tetragonal CoCuNi4W2 (P4/mmm) | r2SCAN | near-Fermi-level density of states (DOS, window half-width ≈ 0.4 eV) 1.527 states/eV per atom
orthorhombic Al2BiO8Sb (Cmmm), neutral Sb antisite on the Al site, 24-atom cell, μ_i = μ_i(pure element) | SevenNet-l3i5 (machine-learned potential) | formation energy 4.27 eV
monoclinic silicon monotelluride (C2), two-dimensional (2D) nanosheet, number of layers: 2 | LDA | ionization energy 4.15 eV
hexagonal CRhV2 (11-20) (P63/mmc), film thickness 7.1 Å | r2SCAN | surface energy 2.95 J m-2
tetragonal Re4Si2Y (001) (P42/mnm), film thickness 6.2 Å | r2SCAN | surface energy 3.00 J m-2
Cu3Au-type Cu3Pd (311), film thickness 5.5 Å | r²SCAN+SOC (remark: doubtful) | near-Fermi-level density of states (DOS, window half-width ≈ 0.2 eV) 0.306 states/eV per atom
tetragonal AgAl4Cu15 (P4/mmm), Cd on the Al site (site 1 of 2), 25% Cd doping | r2SCAN | near-Fermi-level density of states (DOS, window half-width ≈ 0.4 eV) 0.305 states/eV per atom
tetragonal Cu4O3 (I41/amd) | r²SCAN+D3(BJ) | near-Fermi-level density of states (DOS, window half-width ≈ 0.4 eV) 0.165 states/eV per atom | spin polarization near E_F -7.63 % | maximum local spin moment 0.626 μB; vs expt.: ordered moment 0.46 μB (single crystal, for Cu, single-crystal neutron diffraction)
SrCa2Ga (P4/mmm) | PET-OMat-S (machine-learned potential) | formation enthalpy -0.22 eV/atom
keithconnite (Pd20Te7), Al on the Pd site (site 1 of 4), 1 in every 20 substituted | r2SCAN | substitution energy E_sub -0.90 eV
chalcopyrite cadmium silicon arsenide, Sb on the Cd site, 1 in every 8 substituted | SevenNet-0 (machine-learned potential) | substitution energy E_sub 0.49 eV
orthorhombic BiOSbSr4 (Cmcm) | PBEsol+D3(BJ) | m_h* (harmonic average over directions) 0.209 m_0
hexagonal Al3Co2Ti3 (P-62m) | PET-OMat-S (machine-learned potential) (remark: without LO-TO splitting) | ω_max(Γ) 366 cm⁻¹
tetragonal ordered In0.25Ga0.25Al0.5P (I-4), neutral P self-interstitial, 32-atom cell, μ_i = μ_i(pure element) | PET-OMat-S (machine-learned potential) | formation energy 3.09 eV
trigonal I2La2Pb (P-3m1) | SevenNet-l3i5+D3(BJ) (machine-learned potential) | wavenumber of the lowest-lying optical phonon at the Brillouin zone centre (negative if imaginary) 48.36 cm⁻¹
hexagonal GaLaRh (P-62m) | r2SCAN | volume 20.8 Å³ per atom
monoclinic AgAu2CuNi4Pb8 (C2/m) | HSE06 | theoretical band gap E_g 0.00 eV
Nb2Au (Fmmm) | TM | volume 17.4 Å³ per atom
tetragonal ordered NbW0.8Mo0.2 (110) (P4/mmm), film thickness 9.1 Å | HSE06 | theoretical band gap E_g 0.00 eV
tetragonal FeGe3La (100) (I4mm), film thickness 8.6 Å | AM05 | net spin moment 0.23 Bohr magnetons per atom
tetragonal CoMnPt6 (P4/mmm), neutral Pt vacancy defect (next to 4 Mn and 8 Pt), 32-atom supercell | r2SCAN (remark: not the ground state) | mean outward relaxation of the nearest neighbours around the defect -0.045 Å | maximum host-atom displacement Δr_max 0.090 Å
orthorhombic IrLa2O7Y (Ama2) | r²SCAN+rVV10 | near-Fermi-level density of states (DOS, window half-width ≈ 0.4 eV) 0.222 states/eV per atom | spin polarization near E_F -71.75 % | maximum local spin moment 0.972 μB
monoclinic AuPd3Zn (001) (C2/c), film thickness 4.5 Å | SevenNet-0 (machine-learned potential) | surface energy 1.10 J m-2
trigonal As2HfNi2 (P-3m1) | MS1 | near-Fermi-level density of states (DOS, window half-width ≈ 0.2 eV) 0.533 states/eV per atom
tetragonal CoMn2Ni (I-4m2) | PET-OMat-S (machine-learned potential) | wavenumber of the lowest-lying optical phonon at the Brillouin zone centre (negative if imaginary) 192.5 cm⁻¹
Mn3Rh, (111) slab, around 8 angstroms thick, outermost manganese swapped out for iridium | HSE06 (remark: doubtful) | near-Fermi-level density of states (DOS, window half-width ≈ 0.2 eV) 0.668 states/eV per atom
monoclinic CGe7Si4 (Cm), neutral Ge vacancy defect (site 2 of 7), 36-atom supercell | r2SCAN | near-Fermi-level density of states (DOS, window half-width ≈ 0.4 eV) 0.128 states/eV per atom
RbMo3Se3 (P63/m) | LDA (remark: doubtful: it includes the strain energy of another functional's geometry) | formation enthalpy -0.72 eV/atom
rhombohedral Pd2PtSe3Te3 (R3), two-dimensional (2D) nanosheet, 1-layer slab | r²SCAN+D3(BJ) | energy of cleavage 0.68 J m-2
YSc7 (Fm-3m), neutral Y vacancy, 32-atom cell, Y-rich | r2SCAN | formation energy 2.10 eV
hexagonal ruthenium monoboride (10-10) (P63/mmc), film thickness 12.3 Å | r2SCAN | near-Fermi-level density of states (DOS, window half-width ≈ 0.2 eV) 0.374 states/eV per atom
rhombohedral I6K2LaRb (R3), neutral K vacancy defect (site 2 of 2), 30-atom supercell | r2SCAN | theoretical widest band gap in the vicinity of the Fermi level 3.573 eV | theoretical E_gap (HOMO-LUMO) 0.000 eV